crystal & space group & system & method & remark & result & observed \\
\hline
Mg$_2$Cd$_2$S$_2$TeSe & Pm, monoclinic & - & GGA-PBEsol & - & average volume per atom 26.8 A^3/atom & - \\
AlB2-type HfB$_2$ & P6/mmm, hexagonal & (11$\bar{2}$0) face, 10.9 Å film & r²SCAN & - & electronic density of states near the Fermi level (within about 0.2 eV) 0.393 states/eV per atom & - \\
TiMo$_2$S$_4$ & C2/m, monoclinic & (010) face, 4.7 Å film & LDA & - & electronic density of states near the Fermi level (within about 0.2 eV) 0.448 states/eV per atom & - \\
TiTaSi$_4$ & Amm2, orthorhombic & (010) face, 3.5 Å film & PW91 & - & work function φ 4.69 eV & - \\
K$_2$NiF$_6$ & Fm$\bar{3}$m, cubic & - & MS2 & - & formation enthalpy -2.32 eV atom⁻¹ & formation enthalpy = -1963 kJ/mol, or -2.261 eV per atom (at 298 K, by solution calorimetry) \\
YSc$_2$InN$_4$ & I$\bar{4}$m2, tetragonal & - & GGA-PBE & - & unit-cell edge length a 4.677 Å; unit cell dimension c 9.326 Å & - \\
β-GaAlO$_3$ & - & - & MACE-MPA-0 (machine-learned potential) & - & average volume per atom 10.4 A^3/atom & - \\
SnGe7C4 & Cm & Ga substituting for C (site 2 of 4), 12.5% Ga & GGA-PBEsol & - & electronic density of states near the Fermi level (within about 0.4 eV) 0.135 states/eV per atom & - \\
InPN$_2$ & P3m1, trigonal & two-dimensional structure, 2 layers & LDA & - & electronic density of states near the Fermi level (within about 0.2 eV) 0.222 states/eV per atom & - \\
wurtzite CdS & - & (11$\bar{2}$0) face, 4.2 Å film & GGA-PBE & - & surface formation energy 0.27 J/m^2 & - \\
tetragonal scheelite BiVO$_4$ & - & (001) face, 11.6 Å film & r²SCAN & - & VBM depth below vacuum 7.51 eV & - \\
PdPtCo$_2$O$_4$ & P2/m, monoclinic & - & GGA-PBEsol & - & electronic density of states near the Fermi level (within about 0.4 eV) 0.310 states/eV per atom & - \\
AlAs & - & slab cut parallel to the (110) plane, about 8 Å thick, with Sb for the outermost As & rVV10 & - & VBM depth below vacuum 4.79 eV & - \\
FeN & - & slab cut parallel to the (110) plane, about 9 Å thick, with Ni for the outermost Fe & r²SCAN & - & electronic density of states near the Fermi level (within about 0.2 eV) 0.647 states/eV per atom & - \\
CdSb & Pbca, orthorhombic & - & r²SCAN & - & calculated band gap E$_g$ 0.35 eV & band gap = 0.45 eV (298 K) \\
BaMgF2Cl2 & Cm & Se substituting for Cl (site 2 of 4), 1 in 8 & GGA-PBE & - & unit-cell edge length a 18.70 Å; unit-cell parameter b 4.138 Å; unit cell dimension c 6.995 Å; ⟨d$_{NN}$⟩ at the dopant site 2.630 Å; ΔV$_{atom}$/V$_{atom}$ 0.787 % & - \\
Ta2O5 & Pbam & neutral O vacancy (site 1 of 3), 28-atom cell, Ta-rich & GGA-PBE & doubtful: it includes the strain energy of another functional's geometry & defect formation energy 1.96 eV & - \\
L21 TiRu$_2$Al & - & - & r2SCAN+SOC & - & electronic density of states near the Fermi level (within about 0.2 eV) 0.836 states/eV per atom; average v$_F$ 3.390 10⁵ m/s & - \\
TiVGe$_4$ & F222, orthorhombic & (110) face, 8.5 Å film & optB88-vdW & doubtful: it includes the strain energy of another functional's geometry & surface formation energy 1.54 J/m^2 & - \\
L12 NbZn3 & Pm-3m & (111) surface, 4.5 Å film & GGA-PBE & - & electronic density of states near the Fermi level (within about 0.2 eV) 0.889 states/eV per atom & - \\
δ-MoN & P6$_3$mc, hexagonal & neutral missing molybdenum atom (site 1 of 2), 32-atom cell, Mo-rich & MACE-MPA-0 (machine-learned potential) & - & defect formation energy 0.97 eV & - \\
CuPt-ordered InAlP$_2$ & R3m, rhombohedral & (11$\bar{2}$0) face, 8.0 Å film & LDA & - & VBM depth below vacuum 5.72 eV & - \\
TiTaC & Imma, orthorhombic & neutral missing tantalum atom, 24-atom cell, from the pure elements & GGA-PBEsol & - & defect formation energy 4.29 eV & - \\
Hf$_2$ZrCN$_2$ & P3m1, trigonal & neutral hafnium-on-zirconium antisite defect, 24-atom cell & GGA-PBE & - & electronic density of states near the Fermi level (within about 0.4 eV) 0.287 states/eV per atom & - \\